Computed values

SiO2 [P6222], +1% uniaxial strain along [0001] by CHGNet 0.3.0 (machine-learned potential) → volume 14.1 Å³/atom; vs experiment: unstrained SiO2 (P6222): volume = 13.23 Å³/atom (diffraction)
MoSSe [P-3m1], -1.5% biaxial strain in the (0001) plane by LDA → calculated band gap 0.52 eV; vs experiment: MoSSe (P3m1): optical gap = 1.68 eV (film, 1 layer, photoluminescence)